Simulation summary

HfTa₂Fe (#123) was studied in DFT (PBE), where its calculated bandgap energy equals 0.00 eV.

NaBiSSe (R3m) was studied in r²SCAN+SOC, where its calculated bandgap energy equals 1.15 eV.

FeAs2 (Pnnm) (on the lattice of RuAs2) was studied in GW (G0W0@PBE) (remark: doubtful: the step to a band edge, which was taken from another method's bands, may not hold here), where its calculated bandgap energy equals 0.32 eV. In experiments on unstrained FeAs2 (marcasite/loellingite type, Pnnm), the band gap is 0.2 eV (300 to 550 K, thermal gap, from slope Eg/2kT, resistivity vs temperature).

perovskite barium zirconium trisulfide (#62) (-3% biaxial strain in the (010) plane) was studied in PBE0@PBE, where its calculated bandgap energy equals 2.41 eV. As measured, unstrained BaZrS3 (Pnma) has a band gap of 1.88 eV (powder, diffuse reflectance).

Within DFT (PBEsol), Pb2ZrTiO6 (Pmm2) (-1% biaxial strain in the (001) plane) is found to have a calculated bandgap energy of 2.28 eV.

Within WC, ordered AlP₀.₇₅As₀.₂₅ (#6) (+0.75% biaxial strain in the (100) plane) is found to have a calculated bandgap energy of 1.33 eV.

Ti₃Se₂Te₄ (#156) (+4.5% uniaxial strain along [11-20], other dimensions held) was studied in vdW-DF, where its calculated bandgap energy equals 0.00 eV.

Within PBE0, ordered Hf₀.₂₅Ti₀.₇₅O₂ (#8) (+2% biaxial strain in the (100) plane) is found to have a calculated bandgap energy of 4.06 eV.

Within DFT-LDA, YLuSi₂O₇ (#5) is found to have a calculated bandgap energy of 4.67 eV.

Within HSEsol, AlInPAs (R3m) is found to have a calculated bandgap energy of 1.74 eV.

Within DFT (PBEsol), Hf₄CP₄ (#139) (-2.4% biaxial strain in the (001) plane) is found to have a calculated bandgap energy of 0.00 eV.

Within DFT (PBEsol), VSnS₄ (#156) (-0.75% biaxial strain in the (0001) plane) is found to have a calculated bandgap energy of 0.00 eV.

TiCo (#221) was studied in optB86b-vdW, where its calculated bandgap energy equals 0.00 eV. Experimentally, it has a band gap of 0 eV (a metal, no gap).

rutile zinc(II) fluoride (#136) was studied in hybrid DFT (HSE06), where its calculated bandgap energy equals 6.05 eV. Experimentally, it has a band gap of 7.0 eV.

Within PBE+D3, Cs2LiBiBr6 (Fm-3m) (+0.5% uniaxial strain along [111]) is found to have a calculated bandgap energy of 2.81 eV.

Within PBE0@PBE, Li₆SiMoO₈ (#6) (+1.5% biaxial strain in the (001) plane) is found to have a calculated bandgap energy of 5.40 eV.